## PtSnS4 in P3m1, No. 156, -2.4% uniaxial deformation along [11-20]
PBE+D3(BJ) results
average volume per atom: 20.3 Å³/atom

## ZrTiCo2Si4 in Pm, +1% biaxial strain in the (100) plane
PBE results
density of states within about 0.2 eV of the Fermi energy: 0.518 states/eV per atom

## WMo3Te8 in Pmm2, +4.5% shear strain between [010] and [001]
rSCAN results
calculated min. direct gap: 0.920 eV

## Mn2PtPd5 in P4/mmm
r2SCAN results
crystal density: 11.65 g/cm3
mean nearest-neighbor separation: 2.762 angstrom
unit-cell edge length a: 3.908 angstrom
c lattice constant: 7.807 angstrom
⟨d_NN⟩ (Pd site, 12-fold coordination): 2.763 angstrom

## HfTiSSe3 in P3m1, +1.5% uniaxial strain along [11-20], other dimensions held
vdW-DF2 results
calculated band-gap energy: 0.00 eV

## wurtzite GaN in P6_3mc, No. 186, +3% biaxial strain parallel to (0001), zero out-of-plane strain
PBEsol results
calculated min. direct gap: 1.473 eV
lab value: unstrained GaN (wurtzite, P63mc): band gap 3.4 eV (optical)

## HfSSe, 2D sheet, both in-plane lattice constants changed by +0.8%
PBEsol results
ionization potential: 5.86 eV

## Au3Br2I in I4/mmm, No. 139
MACE-MPA-0 (machine-learned potential) results
remark: doubtful: it relaxed to a cell whose proportions differ from the given one's by over 8%
average volume per atom: 27.0 Å³/atom

## Sn4S3Se4Te in P3m1, No. 156
optB88-vdW results
calculated band-gap energy: 0.00 eV

## ordered WS0.5Se1.5 in P3m1, No. 156, -1% uniaxial deformation along [1-100]
PBE+D3(BJ) results
average transverse strain: 0.178 %

## Na2H2OTe in Pm
SevenNet-0 (machine-learned potential) results
modulus of rigidity (Hill average): 4.59 GPa
VRH-averaged elastic modulus E: 12.35 GPa

## LaLuTa2O8 in C2, +2% biaxial strain in the (001) plane
PBE results
calculated min. direct gap: 4.158 eV

## Er2CoSn2 in C2/m
PBE results
remark: 4f levels left out
calculated E_CBM − E_VBM over the mesh k-points only (may exceed the true E_g, taken as 0 if below 0.1 eV): 0.00 eV

## Co3Rh3Ru2 in P3m1, No. 156
PBEsol results
density of states within about 0.2 eV of the Fermi energy: 1.244 states/eV per atom
electron spin polarization in an energy window around E_F: -21.21 %
largest local magnetic moment (spin contribution): 1.806 μB

## AgRb4Cl5 in Immm, No. 71
PBE results
calculated min. direct gap: 2.773 eV

## ordered Si0.625Ge0.375 in P-43m, No. 215, -2.25% uniaxial deformation along [110]
GFN1-xTB (tight binding) results
lowest optical-branch frequency at the BZ center (negative for an imaginary mode): 77.26 1/cm

## hexagonal BN, +1.6% uniaxial deformation along [1-100]
HSE06@PBE results
calculated min. direct gap: 4.745 eV
lab value: BN (hexagonal (h-BN), P63/mmc): smallest direct gap 6.45 eV (film, doped, 300 K, photocurrent excitation spectroscopy)

## ZrTiSn2Se8 in P2/m
r²SCAN+rVV10 results
density of states within about 0.4 eV of the Fermi energy: 0.225 states/eV per atom

## PdS in P63/mmc
r2SCAN results
average volume per atom: 16.3 Å³/atom
lab value: PdS (P42/m): volume 17.07 Å³/atom (diffraction)

## PaYO4 in I4_1/amd, No. 141, +4.5% (001) biaxial strain
r²SCAN+D3(BJ) results
hole conductivity effective mass (directional harmonic mean): 1.119 mₑ
E(ε) − E(0): 68.00 meV per atom
direction-averaged in-plane stress σ_ip (positive for tension): 17.78 GPa

## SnBaN2C2S2Cl2 in Pm, No. 6
HSE06@PBE results
remark: doubtful: the step to a band edge, which was taken from another method's bands, may not hold here
calculated band-gap energy: 3.39 eV

## TiZrGe2S8 in Immm, No. 71
PBE results
density of states within about 0.4 eV of the Fermi energy: 0.211 states/eV per atom

## LiLaP2O7 in I-4m2
PW91 results
average volume per atom: 11.0 Å³/atom

## Ga2Mn6CN in P4/mmm, No. 123, uniaxial [001] strain of -2.25%, laterally clamped
rSCAN results
density of states within about 0.2 eV of the Fermi energy: 0.609 states/eV per atom
electron spin polarization in an energy window around E_F: -29.58 %
largest local magnetic moment (spin contribution): 2.959 μB